Crystal  Space group  System  Method  Average volume per atom [Å³/atom]  expt.
2H-InAs  -  ε_biax = +0.5% in the (0001) plane  DFT (r2SCAN)  28.7  unstrained InAs (F-43m): volume = 27.79 Å³/atom (diffraction)
MgFBr  P63/mmc  +1.2% uniaxial strain along [1-100]  DFT (PBEsol)  23.0  -
PbSi5C3Ge3  P3m1  +0.75% uniaxial strain along [1-100]  MACE-MPA-0 (machine-learned potential)  17.1  -
Eu3AlP3  Cmce  -  PBE+U  26.1  -
SnNbS3Se  P3m1, No. 156  -  PBE+D3(BJ)  20.5  -
Hf3Ge3N8  C2, No. 5  -  DFT (r2SCAN)  12.4  -
SnAu2InAg  P3m1, No. 156  ε_biax = +2.4% in the (10-10) plane  DFT (PBE)  22.8  -
LiCrS2  C2/m  +0.5% uniaxial strain along [001]  DFT (PBEsol)  15.0  unstrained LiCrS2 (P-3m1): volume = 15.57 Å³/atom (diffraction)
TiZrBa2O6  Fm-3m, No. 225  ε_biax = -1.6% in the (110) plane  SevenNet-l3i5+D3(BJ) (machine-learned potential)  13.7  -
alpha-Sn  -  ε_biax = -0.5% in the (111) plane  DFT (LDA)  33.7  unstrained Sn (Fd-3m): volume = 34.19 Å³/atom (diffraction)
moncheite (PtTe2)  -  -  rev-vdW-DF2  25.1  volume = 24.43 Å³/atom (diffraction)
ordered Si0.5Ge0.5  P63mc, No. 186  ε_biax = -4.5% in the (11-20) plane  GFN1-xTB (tight binding)  22.0  -
CoLaPS  P4/nmm, No. 129  -  MACE-MPA-0 (machine-learned potential)  18.3  -
ordered Ge0.75Sn0.25  P-3m1, No. 164  -  GFN1-xTB (tight binding)  26.3  -
Na4SnO3  Cc  -2.4% biaxial strain in the (100) plane  MACE-MPA-0+D3(BJ) (machine-learned potential)  15.9  -
Ni2Li3O2F3  I4/mmm, No. 139  -  PBE+U  8.9  -
SiC  P3m1, No. 156  -  Tersoff (force field)  10.4  SiC (R3m): volume = 10.36 Å³/atom (diffraction)
InPd  P3m1, No. 156  -  DFT (PBE)  20.0  -
PdNiAuZn  P4222  -  PET-OMat-S (machine-learned potential)  14.4  -
Li3SeS2  P4/mmm, No. 123  -  DFT (PBEsol)  15.5  -
omega-phase Zr  -  -  PET-OMat-S (machine-learned potential)  23.2  Zr (Im-3m): volume = 23.72 Å³/atom (diffraction)
WN  P63mc, No. 186  -  PET-OMat-S (machine-learned potential)  11.9  WN (P-6m2): volume = 10.23 Å³/atom (diffraction)
Ta2NbZrSi4  Pmmm, No. 47  at 9 gigapascals  DFT (PBEsol)  15.1  -
NbZrPb2O6  P4mm, No. 99  -  SevenNet-0 (machine-learned potential)  14.6  -